First-principles data

We ran DFT (PBE) on Au2AgN (P4/mmm) and found that its volume per atom is 20.2 Å^3/atom.
When Zn4CdMgO6 (P3m1) (uniaxial strain ε = +1.5% along [1-100]) is calculated with DFT (PBEsol), the unit cell dimension a is 3.318 Å, the c-axis lattice parameter is 15.99 Å, the crystal density is 5.441 g/cm3, the average nearest-neighbour interatomic distance is 1.987 Å, the shortest bond length from O to its first coordination sphere is 1.953 Å and the first-shell O bond distance (max.) is 2.218 Å.
We ran MACE-MPA-0 (machine-learned potential) on Al8Cd2PtNi (P2/m) ((001) biaxial strain, ε = -0.75%) and found that its volume per atom is 18.4 Å^3/atom.
We ran DFT (PBEsol) on ZrY2O5 (C2/c) ((001) biaxial strain, ε = +0.75%) and found that its unit cell dimension a is 11.81 Å, its b is 5.529 Å, its c-axis lattice parameter is 7.603 Å, its crystal density is 5.123 g/cm3, its average nearest-neighbour interatomic distance is 2.119 Å and its shortest bond length from Zr to its first coordination sphere is 2.090 Å.
We ran DFT (PBE) on fcc Fe (Fm-3m) (remark: not the ground state) and found that its volume per atom is 10.5 Å^3/atom. When it is measured, the volume is 11.58 Å³/atom (diffraction).
When AuH4BiO4 (P2/m) is calculated with PBE+D3(BJ), the volume per atom is 11.5 Å^3/atom.
We ran DFT (PBE) on TiZrO4 (Cmmm) (sheared by +1.5% between the [100] and [010] axes) and found that its energy relative to the unstrained structure is 0.331 meV atom⁻¹ and its shear component of the stress tensor is 0.592 GPa.
We ran DFT (PBE) on B2 RuTi (Pm-3m) (at 1.5 GPa) and found that its unit cell dimension a is 3.074 Å, its crystal density is 8.518 g/cm3, its average nearest-neighbour interatomic distance is 2.662 Å, its shortest bond length from Ru to its first coordination sphere is 2.662 Å, its first-shell Ru bond distance (max.) is 2.662 Å and its change in cell volume is -0.685 %. Measurements on RuTi (CsCl type, Pm-3m) at ambient pressure find a = 3.06 Å.
When Al2Ga3InN6 (Cm) ((001) biaxial strain, ε = +2%) is calculated with r2SCAN meta-GGA, the energy relative to the unstrained structure is 11.44 meV atom⁻¹ and the mean in-plane stress (negative in compression) is 7.727 GPa.
When AlIn6As5Sb2 (Cm) (uniaxial strain ε = -1% along [010]) is calculated with DFT (PBEsol), the energy relative to the unstrained structure is 0.656 meV atom⁻¹ and the applied uniaxial stress (σ > 0 for tension) is -0.716 GPa.
When LaY5O9 (Cm) (+1.6% biaxial strain in the (001) plane, other dimensions held) is calculated with DFT (PBE), the computed minimum direct energy gap is 3.977 eV.
We ran GFN1-xTB (tight binding) on TiSi4C5 (R3m) (at 4 GPa) and found that its volume per atom is 11.0 Å^3/atom.
When cubic perovskite TiPbO3 is calculated with r2SCAN meta-GGA, the computed energy band gap is 1.93 eV.
When Al2Ga3ScN6 (P3m1) is calculated with PET-OMAD-S (machine-learned potential) (remark: without LO-TO splitting), the maximum zone-center phonon frequency (no LO-TO splitting) is 765 cm-1.
We ran RPBE on NbGaCGe (R3m) and found that its DOS near E_F (about ±0.2 eV) is 0.430 states/eV per atom and its Fermi velocity averaged over the Fermi surface is 6.066 10⁵ m/s.
When V3NbO8 (Cmmm) (sheared by +2.25% between the [001] and [100] axes) is calculated with SCAN, the net spin moment is 0.33 μB/atom.
When MoWO6 (Pmm2) (uniaxial strain ε = -0.75% along [001]) is calculated with DFT (PBEsol), the volume per atom is 13.9 Å^3/atom.
We ran DFT (PBE) on CaHI (P63/mmc) and found that its unit cell dimension a is 4.050 Å, its c-axis lattice parameter is 9.572 Å, its crystal density is 4.102 g/cm3 and its average nearest-neighbour interatomic distance is 2.674 Å. In the lab, CaHI (PbFCl type, P4/nmm) shows a density of 3.76 g/cm³.
We ran DFT (PBE) on wurtzite SiGe (P63mc) and found that its relative total energy (Cm phase taken as zero) is 21.90 meV atom⁻¹.
We ran EAM (force field) on Pd2CoFe2 (I4mm) and found that its C44 is 100.9 GPa.
When Ga4Sb3Bi (P-4m2) is calculated with SevenNet-l3i5 (machine-learned potential), the volume per atom is 30.5 Å^3/atom.
When Ru2AlKO6 (Imm2) ((001) biaxial strain, ε = +0.5%) is calculated with DFT-LDA, the energy relative to the unstrained structure is 0.523 meV atom⁻¹ and the mean in-plane stress (negative in compression) is 1.514 GPa.
When Ni2Pt3Fe (P2/m) ((001) biaxial strain, ε = +0.8%) is calculated with EAM (force field), the volume per atom is 12.8 Å^3/atom.
We ran DFT (PBEsol) on rock-salt TiN (Fm-3m) and found that its crystal density is 5.531 g/cm3, its average nearest-neighbour interatomic distance is 2.102 Å, its unit cell dimension a is 4.204 Å and its average distance from the Ti site to its 6 nearest neighbors is 2.102 Å. Experimentally, TiN (Fm-3m) has a density of 5.4 g/cm³ (cubic (fcc)) and a = 4.24 Å (cubic, 298 K).
We ran DFT (PBEsol) on Nd2V2O7 (Fd-3m) and found that its volume per atom is 11.7 Å^3/atom.
We ran Stillinger-Weber (force field) on Cd4S3Se (Pm) and found that its volume per atom is 25.5 Å^3/atom.
When AlVO2Se2 (P-6m2) (at 6 GPa) is calculated with LDA+U, the net spin moment is 0.15 μB/atom.
When CoAgZn2 (P4/mmm) (+0.5% biaxial strain in the (001) plane) is calculated with DFT (PBE) (remark: doubtful), the DOS near E_F (about ±0.2 eV) is 0.499 states/eV per atom.
We ran DFT (PBEsol) on Ni7La2 (R-3m) and found that its unit cell dimension a is 4.951 Å, its c-axis lattice parameter is 36.34 Å, its crystal density is 8.893 g/cm3, its average nearest-neighbour interatomic distance is 2.528 Å, its shortest bond length from Ni to its first coordination sphere is 2.424 Å and its first-shell Ni bond distance (max.) is 2.831 Å. In the lab, Ni7La2 (Ce2Ni7 type, P63/mmc) shows a density of 8.345 g/cm³ (single crystal, 293 K, X-ray density, single-crystal X-ray diffraction).
We ran PET-MAD-S 1.6 (machine-learned potential) on TiMoCN (R3m) and found that its VRH shear modulus G is 127.6 GPa, its E_Hill is 331.9 GPa, its C11 is 423.6 GPa, its C12 is 190.4 GPa, its C13 is 207.4 GPa and its C33 is 441.2 GPa.
We ran MACE-MPA-0 (machine-learned potential) on Nb4AsP3 (Cm) and found that its B_0 is 203 GPa.
When MgLa2O4 (I4/mmm) (+1.6% biaxial strain in the (001) plane, other dimensions held) is calculated with LAK, the computed energy band gap is 3.04 eV.